Calculated properties

luzonite Ga3AlAs4 [P-43m], at 4 GPa | GFN1-xTB (tight binding) | volume 22.1 Å³/atom
CaCu2ZrSn2 [R3m], on the lattice of CaAu2ZrSn2 | DFT (PBE) | mean distance to the nearest neighbour 2.754 Å | mean distance from the Cu site to its 8 nearest neighbours 2.882 Å
ZrSi3C4 [P3m1] | revPBE (remark: doubtful: it includes the strain energy of another functional's geometry) | formation energy -0.13 eV/atom
MgGe2ZrO5 [P3m1], (0001)-plane biaxial strain: +1.5%, cell clamped out of plane | r2SCAN+rVV10 | hole mass (harmonic mean over directions) 4.032 m_e | energy relative to the unstrained cell 6.016 meV/atom | mean in-plane stress, positive in tension 4.114 GPa
Pt6TiSi2 [P-6], biaxial ε∥ = -3%, (0001) plane | PET-OMat-S (machine-learned potential) | volume 15.1 Å³/atom
In3PAs2 [Cmc21] | DFT (PBEsol) | elastic Debye temperature 249.5 K
BiAlAsSb [R3m] | DFT (PBE) | volume 26.8 Å³/atom
platinum monosilicide [P213] | r2SCAN meta-GGA | volume 15.0 Å³/atom [experimental value: PtSi (Pnma): volume = 14.79 Å³/atom (diffraction)]
Cs2SiBrI5 [I4mm] | PET-OMAD-S (machine-learned potential) | formation energy -1.06 eV/atom
B2 ScAl [Pm-3m] | DFT (PBE) | volume 19.3 Å³/atom
HfVNbN3 [Imm2], at p = 16 GPa | PET-OMat-S (machine-learned potential) | volume 10.1 Å³/atom
TiSnS4 [P3m1] | r2SCAN meta-GGA | hole mass (harmonic mean over directions) 0.771 m_e
TlBiBr4 [Cmmm] | DFT (PBEsol) | formation energy -0.86 eV/atom
Ga3AlN4 [Pmc21], -1.5% uniaxial strain along [100] | GFN1-xTB (tight binding) | volume 12.7 Å³/atom
2H-Si0.5Ge0.5, -1.2% [11-20] uniaxial strain | r2SCAN meta-GGA | calculated band gap 0.54 eV [experimental value: Si0.5Ge0.5 (alloy, amorphous): optical gap = 1.45 eV (film, hydrogenated a-Si,Ge:H, about 50 at.% Ge, glow discharge, Tauc plot)]
MgCdSn2O6 [R3], -2% biaxial strain in the (0001) plane | DFT (PBEsol) | volume 11.9 Å³/atom